When Ba₂ZrTe₄ [I4/mmm, no. 139] (-2.4% equibiaxial strain in (001)) is calculated with r2SCAN (remark: doubtful), the density of states within about 0.2 eV of the Fermi level is 0.062 states/eV per atom.
When an isolated sheet of Hf₃Se₅Te (-0.8% uniaxial strain along the shortest lattice vector) is calculated with PBE, the energy relative to the unstrained cell is 0.565 meV/atom and the uniaxial stress, positive in tension is -0.511 N/m.
We ran r2SCAN on Cd₃PbS₄ [Pm3̄m, no. 221] and found that its formation energy is -0.64 eV per atom.
When PtCoAl₄ [P4/mmm, no. 123] is calculated with MACE-MPA-0 (machine-learned potential), the bulk modulus is 139 GPa.
When In₄Al₄As₇Sb [Pm, no. 6] (-0.5% equibiaxial strain in (001)) is calculated with MACE-MPA-0 (machine-learned potential), the energy relative to the unstrained cell is 0.267 meV/atom and the mean in-plane stress, positive in tension is -0.320 GPa.
When simple cubic silicon is calculated with PBEsol, the density is 2.924 g/cm³, the mean distance to the nearest neighbour is 2.517 Å, the lattice constant a is 2.517 Å and the mean distance from the Si site to its 6 nearest neighbours is 2.517 Å. In experiments on Si (Fd-3m), the density is 2.33 g/cm³ (bulk).
We ran GLLB-SC on Ga₃AlPAs₃ [Cm, no. 8] (+1.6% equibiaxial strain in (010)) and found that its mean electron effective mass is 0.09 electron masses.
When Sr₂InTaO₆ [C2/m, no. 12] is calculated with SevenNet-0+D3(BJ) (machine-learned potential), the volume is 13.6 Å³ per atom. Experiment gives it a volume of 13.61 Å³/atom (diffraction).
We ran PBE on InGaAlP₃ [P3m1, no. 156] and found that its shear modulus (Hill average) is 41.19 GPa, its Young's modulus (Hill average) is 103.7 GPa, its elastic constant C11 is 132.8 GPa, its elastic constant C12 is 43.56 GPa and its elastic constant C13 is 36.15 GPa.
When InGa3N3Sb [P3m1] (-0.8% biaxial strain in the (0001) plane) is calculated with rVV10, the lattice constant a is 3.220 Å, the lattice constant c is 14.65 Å, the density is 6.160 g/cm³, the mean distance to the nearest neighbour is 2.108 Å, the shortest distance from In to its first shell of neighbours is 2.273 Å and the longest distance from In to its first shell of neighbours is 2.273 Å.
We ran LDA on CdI2-type hafnium disulfide (+0.5% equibiaxial strain in (0001)) (remark: without LO-TO splitting) and found that its highest zone-center phonon frequency is 332 cm⁻¹. Measurements on unstrained HfS2 (P-3m1) find a highest zone-centre phonon of 336 cm⁻¹ (single crystal, Raman scattering).
When strontium zinc oxide [Pnma, no. 62] is calculated with PBE (remark: doubtful), the hole mass (harmonic mean over directions) is 1.202 m_e.
We ran PBE on nickel arsenide [Cmc2₁, no. 36] and found that its density of states within about 0.4 eV of the Fermi level is 0.582 states/eV per atom.
When zinc blende magnesium telluride is calculated with PBE, the bulk modulus is 34 GPa.
When SnReS₂Se₂ [P3m1, no. 156] (-1% equibiaxial strain in (0001)) is calculated with r2SCAN+D3(BJ), the density of states within about 0.4 eV of the Fermi level is 0.407 states/eV per atom, the energy relative to the unstrained cell is 3.000 meV/atom and the mean in-plane stress, positive in tension is -2.250 GPa.
We ran HSE06@PBE on MgZnO2 [P4/mmm] (-3% uniaxial strain along [100]) and found that its computed smallest direct gap is 4.569 eV. As measured, MgZnO2 (alloy, P63mc) has a band gap of 4.5 eV (film).